Calculated properties

DFT (PBEsol) run on Ga3Al2AsSb4 (space group Cm), (010) surface, 8.6 Å film finished: CBM depth below vacuum = 4.11 eV
BLYP+D3 run on Na₂LiGaAs₂ (space group #64), Sn_As (site 1 of 2), 1/8 substitution (remark: doubtful: the moment doesn't fit the electron count, so bands are partly filled on this k-mesh) finished: total spin magnetic moment of the cell = 0.753 μ_B, maximum site-projected spin moment = 0.250 μ_B
DFT (PBE) run on (0 0 1) orthorhombic lanthanum scandium oxide surface, 8.5 Å thick film (remark: doubtful: it includes the strain energy of another functional's geometry) finished: γ_surf = 1.06 J m⁻²
DFT (PBE) run on moncheite (platinum ditelluride), (112̄0)-oriented surface, 4.1 Å thick film finished: E_vac − E_F = 4.25 eV; vs observed: PtTe2 (1T, P-3m1): work function 4.65 eV (single crystal, (001) face, ultraviolet photoelectron spectroscopy)
r2SCAN meta-GGA run on Mo2CoS4 (space group C2/m), (001) surface, 5.4 Å film finished: N(E) within ~0.2 eV of E_F = 0.898 states/eV per atom
r²SCAN+D3(BJ) run on Sn₂SSe₃ (space group #164), Nb_Sn (next to 6 Se), 25% Nb-doped finished: cell length a = 3.711 Å, c = 24.53 Å, average bond length at the dopant site (6 nearest neighbors) = 2.643 Å, per-atom volume change ΔV/V_0 = -4.079 %
DFT (PBE) run on Zn₂HfGeO₆ (space group #146) (remark: doubtful: it includes the strain energy of another functional's geometry) finished: energy of mixing ΔE_mix (reference states: ZnHfO₃ and ZnGeO₃, both in space group R3c) = -5.959 meV atom⁻¹
r2SCAN meta-GGA run on Sn₆Ge₃Si₅ (space group #8) finished: N(E) within ~0.4 eV of E_F = 0.072 states/eV per atom
PBE+D3(BJ) run on Bi₃SbTe₆ (space group #8), nanosheet, 2 ML (remark: doubtful) finished: CBM depth below vacuum = 4.36 eV
PET-OMat-S (machine-learned potential) run on A15 Ti3Ir (space group Pm-3n), Fe substituting for Ir, 1 in 8 finished: ΔE_sub = 2.15 eV
DFT (PBEsol) run on rock-salt titanium(III) nitride finished: N(E) within ~0.2 eV of E_F = 0.419 states/eV per atom, Fermi velocity averaged over the Fermi surface = 7.123 10⁵ m/s
DFT-LDA run on Ga₃AsSb₂ (space group #156), neutral Hᵢ, pure-element reservoirs, 24-atom supercell (remark: doubtful: it includes the strain energy of another functional's geometry) finished: formation energy E_f = 0.87 eV
SevenNet-0 (machine-learned potential) run on RuAl₂ (space group #123), neutral Va_Ru, supercell of 24 atoms, under ruthenium-rich conditions finished: formation energy E_f = 1.56 eV
SevenNet-l3i5 (machine-learned potential) run on NiAs-type MgTe (space group P63/mmc), (10-10) surface, 14.5 Å film finished: γ_surf = 0.29 J m⁻²
DFT (PBEsol) run on Zr3TiO8 (space group I-42m), neutral Zr vacancy (8-fold site), 24-atom cell finished: calculated widest DOS gap near the Fermi level E_F = 2.821 eV, calculated occupied-unoccupied gap = 0.000 eV
PBE+D3(BJ) run on SbVS₄ (space group #187), Ti_V, 1/4 substitution finished: N(E) within ~0.4 eV of E_F = 0.485 states/eV per atom, electron spin polarization in an energy window around E_F = 1.21 %
optB88-vdW run on SnGe (space group #216), Ga_Sn, 1/16 substitution (remark: doubtful) finished: N(E) within ~0.4 eV of E_F = 0.118 states/eV per atom
DFT (PBE) run on hafnium(IV) sulfide (HfS₂) (space group #122), (1 1 0)-oriented surface, 7.8 Å thick film (remark: doubtful: the cells may differ in a second way, such as a distortion that only some of them made, so their differences needn't come from the stated change) finished: CBM depth below vacuum = 4.82 eV
DFT-LDA run on romarchite (tin(II) oxide), nanosheet, 3 ML finished: CBM depth below vacuum = 4.26 eV; vs observed: SnO (P4/nmm): electron affinity 3.8 eV (printed film about 4 nm thick, UPS)
r2SCAN meta-GGA run on (1 0 0) NiPdGe₂ surface (space group #31), 3.5 Å thick film finished: N(E) within ~0.2 eV of E_F = 0.619 states/eV per atom
DFT (PBEsol) run on ilmenite lithium metaniobate, neutral Va_Nb, pure-element reservoirs, 40-atom supercell (remark: doubtful: it includes the strain energy of another functional's geometry) finished: formation energy E_f = 16.58 eV
HSE06@PBE run on 2H β-gallium monoselenide, nanosheet, 4 ML finished: calculated E_g = 1.87 eV; vs observed: GaSe (P63/mmc): band gap 2.3 eV (film, 3 layers, 77 K, scanning tunnelling spectroscopy)
DFT (PBE) run on CaAl₂Si₂ (space group #164) finished: E_form = -0.31 eV atom⁻¹
HSE06@PBE run on (1 1 0) zinc-blende gallium monoarsenide surface, 6.1 Å thick film finished: CBM depth below vacuum = 4.48 eV; vs observed: electron affinity 4.07 eV (single crystal, (110) face, photoelectric threshold minus gap)